r2SCAN predicts that Ga$_{5}$NiMg (P4/mmm, tetragonal) has a bulk modulus of 79 GPa.
PBEsol predicts that Zn$_{2}$Cu$_{2}$Pd (R$\bar{3}$m, rhombohedral) has a bulk modulus of 151 GPa.
HSE06 predicts that Ni$_{3}$Mo (Pmmm, orthorhombic) has a bulk modulus of 243 GPa.
SevenNet-l3i5 (machine-learned potential) predicts that ZnCd$_{2}$PbSe$_{4}$ (Pm, monoclinic) has a bulk modulus of 39 GPa.
PET-OMat-S (machine-learned potential) predicts that NiCo$_{4}$RuTa$_{4}$ (P4/mmm, tetragonal) has a bulk modulus of 208 GPa.
PET-OMat-S+D3(BJ) (machine-learned potential) gives BeCd$_{5}$S$_{5}$Se (Cm, monoclinic) a bulk modulus of 60 GPa.
r2SCAN predicts that InCdRbCl$_{6}$ (P312, trigonal) has a bulk modulus of 17 GPa.
PBEsol gives RuAlTi (Pmma, orthorhombic) a bulk modulus of 151 GPa.
HSE06 predicts that SnTa$_{2}$ (I4/mmm, tetragonal) has a bulk modulus of 181 GPa.
PET-OMat-S (machine-learned potential) predicts that MnV$_{11}$ (Immm, orthorhombic) has a bulk modulus of 179 GPa.
r2SCAN predicts that ZnRh$_{3}$La$_{2}$ (R$\bar{3}$m, rhombohedral) has a bulk modulus of 117 GPa.
MEAM (force field) predicts that PdCo$_{4}$ (I4/mmm, tetragonal) has a bulk modulus of 221 GPa.
PBEsol predicts that In$_{4}$Y (P2$_{1}$/m, monoclinic) has a bulk modulus of 59 GPa.
PBEsol gives L12 Mn$_{3}$Ge a bulk modulus of 216 GPa. Experimentally, Mn3Ge (hexagonal kagome, antiferromagnetic, P63/mmc) has a bulk modulus of 65.9 GPa (single crystal, 300 K, resonant ultrasound spectroscopy).
r2SCAN gives CuCr$_{3}$ (Cmmm, orthorhombic) a bulk modulus of 241 GPa.
PBEsol predicts that Sc5SeTe4 (R-3m) has a bulk modulus of 73 GPa.
PBEsol predicts that ordered Rb1.5K0.5HgPb (Pm, no. 6) has a bulk modulus of 12 GPa.
PET-OMAD-S (machine-learned potential) gives Mo$_{15}$W (Pm$\bar{3}$m, cubic) a bulk modulus of 261 GPa.
PET-OMAD-S+D3(BJ) (machine-learned potential) predicts that SnLi$_{2}$S$_{2}$Se (Cmc2$_{1}$, orthorhombic) has a bulk modulus of 35 GPa.
MACE-MPA-0 (machine-learned potential) predicts that Sn$_{3}$Ge$_{2}$Si (P3m1, trigonal) has a bulk modulus of 50 GPa.
PET-OMAD-S+D3(BJ) (machine-learned potential) gives GeBiSe$_{3}$ (R$\bar{3}$, rhombohedral) a bulk modulus of 37 GPa.
MACE-MPA-0 (machine-learned potential) predicts that CuY$_{4}$O$_{7}$ (C2/m, monoclinic) has a bulk modulus of 137 GPa.
PBEsol predicts that Ir$_{6}$CrZr (P4/mmm, tetragonal) has a bulk modulus of 319 GPa.
SevenNet-l3i5 (machine-learned potential) gives Mn$_{4}$WTi (F$\bar{4}$3m, cubic) a bulk modulus of 207 GPa.
r2SCAN predicts that CaZnBiSb (I4/mmm) has a bulk modulus of 42 GPa.
MACE-MPA-0 (machine-learned potential) gives Li2CP2 (I4/mmm) (remark: doubtful: it relaxed to a cell whose proportions differ from the given one's by over 8%) a bulk modulus of 21 GPa.
SevenNet-0 (machine-learned potential) gives Ba2Al2O5 (P4/mmm) a bulk modulus of 127 GPa.
PET-OMat-S (machine-learned potential) predicts that Fe$_{3}$MnHf$_{4}$ (P4/mmm, tetragonal) has a bulk modulus of 166 GPa.
PET-MAD-S 1.6 (machine-learned potential) gives Zr$_{3}$HfSi$_{8}$ (P$\bar{1}$, triclinic) a bulk modulus of 125 GPa.
r2SCAN gives Ga$_{4}$NiRu$_{2}$Y (R$\bar{3}$m, rhombohedral) a bulk modulus of 130 GPa.
SevenNet-l3i5 (machine-learned potential) gives Pt$_{3}$PdSi$_{8}$ (Pm$\bar{3}$m, cubic) a bulk modulus of 157 GPa.
PET-OMat-S (machine-learned potential) gives Sn$_{2}$Ge$_{13}$Si (P3m1, trigonal) a bulk modulus of 52 GPa.